Computed values

At the DFT (PBE) level, NbNO [I4₁md] (under 8 GPa pressure) shows a static dielectric constant of 58.7.

At the r²SCAN+D4 level, HgSCl [P2₁/m] shows a volume of 25.0 Å³/atom.

According to HSE06 hybrid DFT, TiO₂ [P4₂/mnm] (at the lattice parameters of GeO₂) has a computed band gap of 3.48 eV. As measured, unstrained TiO2 (rutile, P42/mnm) has a band gap of 3.0 eV (direct).

According to DFT (PBEsol), Pb₂CuWO₆ [I4/m] (uniaxially strained by +3% along [001]) has a mean transverse strain of -0.777 %.

According to DFT (PBEsol), Hg₂Be₅S₆Te [R3m] has a density of 5.014 g/cm³, a mean distance to the nearest neighbour of 2.188 Å, a lattice constant a of 3.668 Å, a lattice constant c of 65.32 Å and a mean distance from the Be site to its 4 nearest neighbours of 2.211 Å.

According to DFT (PBEsol), InGaNSb [Pmm2] has a density of states within about 0.2 eV of the Fermi level of 0.290 states/eV per atom and a mean Fermi velocity of 7.407 10⁵ m/s.

According to GW (G₀W₀@LDA), cubic perovskite RbMgF₃ [Pm3̄m] has a computed smallest direct gap of 11.25 eV.

At the DFT (PBEsol) level, RbAgI2 [P-3m1] (at 4 GPa) shows a volume of 31.3 Å³/atom.

At the DFT-LDA level, InB5As6 [Amm2] (at 6 GPa) shows a density of states within about 0.4 eV of the Fermi level of 0.149 states/eV per atom.

According to HSE06@PBE, thortveitite-type Mg₂As₂O₇ [C2/m] (uniaxially strained by +0.8% along [100]) has a computed band gap of 5.14 eV.

At the SCAN level, ordered In₀.₅Al₀.₅N [R3m] (under 8 GPa pressure) shows a computed smallest direct gap of 1.309 eV. Experiment gives In0.5Al0.5N (alloy, wurtzite, P63mc) an optical gap of 2.56 eV (film, sputtered on sapphire, degenerate n-type 10^20-10^21 cm-3, Burstein-Moss shifted).

According to r2SCAN meta-GGA, fluorite ZrO₂ has a computed smallest direct gap of 4.209 eV. Measurements on ZrO2 (monoclinic, P21/c) find a smallest direct gap of 5.3 eV (electron energy loss spectroscopy).

At the MACE-MPA-0 (machine-learned potential) level, Mn₆IrPd [P6̄m2] shows a volume of 12.5 Å³/atom.

At the DFT (PBE) level, L21 ZnCo₂Ge (at the lattice parameters of FeCo₂Ge) shows a mean distance to the nearest neighbour of 2.484 Å and a mean distance from the Zn site to its 8 nearest neighbours of 2.484 Å.

According to DFT (PBE), MnPt₄ [I4/mmm] has a volume of 15.3 Å³/atom.

At the PBEsol+D3(BJ) level, Cd₃S₂Se [P3m1] shows a computed band gap of 0.66 eV.

At the HSE06@PBE level, a sheet of MoS2 shows a computed band gap of 2.39 eV.

At the PET-OMat-S (machine-learned potential) level, Cd₃Pr [R3̄m] (biaxially strained by +2% in the (0001) plane) shows an energy relative to the unstrained cell of 5.089 meV/atom and a mean in-plane stress, positive in tension of 1.622 GPa.

According to DFT (PBE), HfZrSnS₆ [P3m1] (under 4 GPa pressure) has a change in volume of -5.052 %.

According to DFT (PBEsol), Ni₅Cu₃Al₄ [P3m1] (under 20 GPa pressure) has a density of states within about 0.4 eV of the Fermi level of 0.443 states/eV per atom.

At the DFT (PBE) level, ordered Zr₀.₇₅Ti₀.₂₅Mn₂ [P3m1] shows a magnetic moment of 0.38 μB/atom.

According to LDA+U, fluorite-type HgF₂ (at the lattice parameters of CdF₂) has a shear modulus (Hill average) of 25.70 GPa, a Young's modulus (Hill average) of 73.61 GPa, an elastic constant C11 of 229.8 GPa, an elastic constant C12 of 157.0 GPa and an elastic constant C44 of 20.29 GPa.

According to Stillinger-Weber (force field), Zn₆S₂Se₃Te [Cm] has a bulk modulus of 81 GPa.

At the DFT (PBEsol) level, Pt3IrGe2Si2 [Pm] shows a shortest distance from Ir to its first shell of neighbours of 2.399 Å and a longest distance from Ir to its first shell of neighbours of 2.971 Å.

According to PBEsol+U, WCrO₆ [P4/mmm] (biaxially strained by -1% in the (001) plane) has a computed band gap of 0.00 eV.

According to PET-OMat-S (machine-learned potential), Na₂LiClBr₂ [P3m1] (biaxially strained by -3% in the (0001) plane, cell otherwise fixed) has an energy relative to the unstrained cell of 7.576 meV/atom and a mean in-plane stress, positive in tension of -1.819 GPa.

At the HSEsol level, ordered InP₀.₂₅As₀.₇₅ [Cmm2] shows a computed band gap of 0.27 eV.

At the rVV10 level, HgGe₂Br₆ [P3̄m1] shows a lowest optical phonon at the zone centre (negative if imaginary) of 16.64 cm⁻¹.

According to DFT-LDA, MnCoNi₂ [Pmmm] (biaxially strained by -2.4% in the (001) plane) (remark: not the ground state; doubtful) has an energy relative to the unstrained cell of 17.51 meV/atom and a mean in-plane stress, positive in tension of -12.29 GPa.

According to DFT (PBEsol), CdCu₂O₃ [P3m1] (biaxially strained by -0.8% in the (0001) plane) has a magnetic moment of 0.06 μB/atom.

At the DFT-LDA level, B20 CoGe [P2₁3] (strained +3.6% in shear between [001] and [110]) shows a computed band gap of 0.00 eV. Experimentally, unstrained CoGe (P213) has a band gap of 0 eV (metallic, no gap).

According to DFT (PBE), W₅Ta [Cmmm] (remark: without LO-TO splitting) has a highest zone-center phonon of 211 cm-1.